Computed values

Q: What does r2SCAN meta-GGA give for Sr2CaMgSn2 (P-4m2)?
A: The density ρ is 3.99 g cm⁻³, the energy above the convex hull of competing phases is 25 meV per atom and the crystal binding energy relative to isolated atoms is 3.03 eV per atom.

Task: estimate the r2SCAN meta-GGA result for hexagonal HfRe2 (P63/mmc).
Answer: theoretical electronic band gap 0.00 eV
In experiments on HfRe2 (P63/mmc), the band gap is 0 eV (a metal, no gap).

Q: What does r2SCAN meta-GGA give for rhombohedral LiPtH (R-3m)?
A: The formation enthalpy is -0.47 eV per atom.

Task: estimate the r2SCAN+rVV10 result for rhombohedral Zr2SiTe2 (R-3m).
Answer: mean atomic volume 25.6 Å^3/atom

Q: What does a learned potential, on a structure that the potential relaxed and DFT didn't give for AlTe2I (Pmn21)?
A: The V_MLIP (MLIP-relaxed geometry, not DFT-relaxed) is 35.53 Å^3/atom, the MLIP formation energy (MLIP-relaxed structure, no DFT relaxation) is -0.434 eV per atom and the MLP-predicted formation energy with respect to competing phases for a structure relaxed by the MLP only, without DFT is 88 meV per atom.

Task: estimate the r2SCAN meta-GGA result for LiBeB (P21/m).
Answer: mean atomic volume 10.6 Å^3/atom

Task: estimate the r2SCAN+rVV10 result for rhombohedral Ca3SnS4 (R3m).
Answer: magnetization M 0.00 μ_B/atom

Task: estimate the r2SCAN+rVV10 result for monoclinic WOCl2 (C2/m).
Answer: formation enthalpy -1.53 eV per atom
Measurements on WOCl2 (phase not stated) find a formation enthalpy of -648 kJ/mol (298 K).

Task: estimate the r2SCAN meta-GGA result for cubic NbRhZn2 (F-43m).
Answer: mean atomic volume 14.7 Å^3/atom

Task: estimate the GGA-PBEsol result for tetragonal Zr2CuSb3 (P-4m2).
Answer: square-wire resistivity ρ (w = 8 nm, T = 300 K) 54.3 μΩ·cm

Task: estimate the r2SCAN, averaged at 300 K result for tetragonal BaAg2S2 (I41/amd).
Answer: ⟨m_h*⟩ 0.80 m_0

Task: estimate the r2SCAN+rVV10 result for tetragonal RbInSi2S6 (I4/mcm).
Answer: magnetization M 0.00 μ_B/atom